Task: estimate the Slack's formula on r²SCAN's elastic constants result for CoPS (space group Pca21).
Answer: lattice thermal conductivity at 300 K by Slack's formula 56.4 W/(m K)

Task: estimate the Slack's formula on r²SCAN+U's elastic constants result for monoclinic Ca₂MnO₃ (space group C2/m, #12).
Answer: lattice thermal conductivity at 300 K by Slack's formula 13.0 W/(m K)

Task: estimate the Slack's formula on r²SCAN's elastic constants result for KNa(NO3)2 (space group R-3).
Answer: lattice thermal conductivity at 300 K by Slack's formula 0.4 W/(m K)

Task: estimate the Slack's formula on r²SCAN+rVV10's elastic constants result for cubic F₆HeK₂Si (space group Fm3̄m, #225).
Answer: lattice thermal conductivity at 300 K by Slack's formula 1.0 W/(m K)

Q: What does Slack's formula on r²SCAN's elastic constants give for CaLu2O4 (space group Fd-3m)?
A: The lattice thermal conductivity at 300 K by Slack's formula is 3.5 W/(m K).

In the lab, BaZrO3 (Pm-3m) shows a thermal conductivity of 7.5 W/(m K) (300 K).
Q: What does Slack's formula on r²SCAN's elastic constants give for cubic BaZrO3 (space group Pm-3m)?
A: The lattice thermal conductivity at 300 K by Slack's formula is 36.3 W/(m K).

Q: What does Slack's formula on r²SCAN+rVV10's elastic constants give for tetragonal PdS₄SnTl₂ (space group I4/mcm, #140)?
A: The lattice thermal conductivity at 300 K by Slack's formula is 0.6 W/(m K).

Task: estimate the Slack's formula on r²SCAN's elastic constants result for double perovskite Ba₂O₆ScTa (space group Fm3̄m, #225).
Answer: lattice thermal conductivity at 300 K by Slack's formula 22.5 W/(m K)

Q: What does Slack's formula on r²SCAN+rVV10's elastic constants give for orthorhombic Se₄ThZn₂ (space group Cccm, #66)?
A: The lattice thermal conductivity at 300 K by Slack's formula is 3.4 W/(m K).

Q: What does Slack's formula on r²SCAN+rVV10's elastic constants give for monoclinic At₄RaSr (space group Pm, #6)?
A: The lattice thermal conductivity at 300 K by Slack's formula is 0.5 W/(m K).

Task: estimate the Slack's formula on PBEsol's elastic constants result for tetragonal HgLi₂S₂ (space group I4/mmm, #139).
Answer: lattice thermal conductivity at 300 K by Slack's formula 0.1 W/(m K)

Task: estimate the Slack's formula on PBEsol's elastic constants result for Rb2TlAuS2 (space group C2/c).
Answer: lattice thermal conductivity at 300 K by Slack's formula 0.0 W/(m K)